[GFN1-xTB (tight binding)] hexagonal tungsten sulfide selenide (P-6m2, #187): volume = 17.9 Å³ per atom
[CHGNet 0.3.0 (machine-learned potential)] tetragonal titanium(IV) oxide (P42/nmc, #137), pressure: 7.5 GPa: volume = 9.8 Å³ per atom [experiment: TiO2 (P42/mnm) at ambient pressure: volume 10.41 Å³/atom (diffraction)]
[DFT (PBEsol)] rhombohedral Ga6AlAs7 (R3m, #160), under uniaxial strain of +3% in the [1-100] direction: volume = 23.1 Å³ per atom
[MACE-MPA-0 (machine-learned potential)] Ta3CN2 (P-6m2): volume = 11.0 Å³ per atom
[PET-MAD-S 1.6 (machine-learned potential)] MnP-type NiSi (Pnma), +1% biaxial strain in the (001) plane: volume = 12.0 Å³ per atom [experiment: unstrained NiSi (Pnma): volume 12.09 Å³/atom (diffraction)]
[DFT (r2SCAN)] β-tritin tetranitride (P63/m, #176): volume = 16.6 Å³ per atom
[PBE+D3(BJ)] hexagonal TaNbW2Se8 (P-6m2, #187), under uniaxial strain of -1.5% in the [11-20] direction: volume = 20.4 Å³ per atom
[DFT (PBEsol)] tetragonal Sr2ZrPbO6 (P4/m, #83): volume = 14.2 Å³ per atom
[DFT (PBEsol)] Sr2HfSnO6 (Fm-3m): volume = 13.6 Å³ per atom
[SevenNet-0 (machine-learned potential)] tetragonal Ca2ZrRuO6 (P4/mmm, #123): volume = 13.4 Å³ per atom
[SevenNet-0 (machine-learned potential)] cubic Si4Ge3C (P-43m, #215): volume = 18.4 Å³ per atom
[DFT (PBE)] GaAlNP (P3m1): volume = 16.1 Å³ per atom
[DFT (PBE)] orthorhombic MnP (Pnma): volume = 11.9 Å³ per atom [experiment: volume 12.34 Å³/atom (diffraction)]
[LAK] monoclinic TaNbN2 (P2/m, #10), pressure: 6 GPa: volume = 11.1 Å³ per atom
[SevenNet-0 (machine-learned potential)] monoclinic Ag2PdSn (Pm, #6): volume = 18.4 Å³ per atom
[LAK] Na2Pt (P63/mmc): volume = 21.7 Å³ per atom
[PET-MAD-S 1.6 (machine-learned potential)] cubic Lu2AgTl (Fm-3m, #225), pressure: 1.5 GPa: volume = 23.1 Å³ per atom
[DFT (PBEsol)] tetragonal hafnium(IV) silicate (P4/mmm, #123): volume = 9.3 Å³ per atom [experiment: HfSiO4 (I41/amd): volume 10.73 Å³/atom (diffraction)]
[DFT (PBEsol)] monoclinic Al3PAsSb (Cm, #8): volume = 23.9 Å³ per atom
[GFN1-xTB (tight binding)] rhombohedral CoNi3Si4 (R3, #146), ε_biax = +3% in the (0001) plane (remark: doubtful: it relaxed to a cell whose proportions differ from the given one's by over 8%): volume = 13.4 Å³ per atom
[MACE-MPA-0 (machine-learned potential)] trigonal Mg4SnSiO8 (P3m1, #156), under uniaxial strain of +0.5% in the [0001] direction: volume = 11.8 Å³ per atom
[DFT (PBEsol)] hexagonal strontium manganese trioxide (P63/mmc, #194), under uniaxial strain of +0.8% in the [1-100] direction (remark: not the ground state): volume = 11.6 Å³ per atom [experiment: unstrained SrMnO3 (P63/mmc): volume 11.64 Å³/atom (diffraction)]
[DFT (PBE)] orthorhombic La2Co9Al16 (Immm, #71): volume = 14.9 Å³ per atom
[EAM (force field)] Pd2PtNi5 (Cmmm): volume = 12.3 Å³ per atom
[MACE-MPA-0+D3(BJ) (machine-learned potential)] monoclinic W4S5Se3 (Pm, #6), Pm ordered phase, 40% dissimilar pairs: volume = 18.9 Å³ per atom
[PET-OMat-S+D3(BJ) (machine-learned potential)] orthorhombic GaAl2N3 (C222, #21): volume = 10.8 Å³ per atom
[revPBE+D3(BJ)] rock-salt burnt lime (Fm-3m, #225): volume = 13.8 Å³ per atom [experiment: volume 13.92 Å³/atom (300 K, diffraction)]
[DFT (PBEsol)] monoclinic SnGe2Se3 (Cm, #8): volume = 23.4 Å³ per atom
[PET-MAD-S 1.6 (machine-learned potential)] trigonal Ga3PAsSb (P3m1, #156): volume = 23.9 Å³ per atom
[SevenNet-0 (machine-learned potential)] hexagonal TiNiTl (P-62m, #189) (remark: doubtful: it relaxed to a cell whose proportions differ from the given one's by over 8%): volume = 16.7 Å³ per atom
[PET-OMat-S (machine-learned potential)] orthorhombic Hf2CoPt3Si4 (C222, #21): volume = 15.3 Å³ per atom
[DFT (PBE)] monoclinic Cu2ScAlO4 (P2/m, #10): volume = 11.7 Å³ per atom